rev-vdW-DF2 run on Au2GeSb in R3m finished: V/N = 22.0 Å3/atom
MACE-MPA-0 (machine-learned potential) run on VIr3 in Pmmn, #59 finished: V/N = 14.0 Å3/atom; vs measured: VIr3 (Pm-3m): volume 13.83 Å³/atom (diffraction)
HSE run on CaTi2O4 in Cmcm, #63 finished: V/N = 10.7 Å3/atom; vs measured: volume 10.87 Å³/atom (diffraction)
rVV10 run on H2AlCl5 in P1 finished: V/N = 22.5 Å3/atom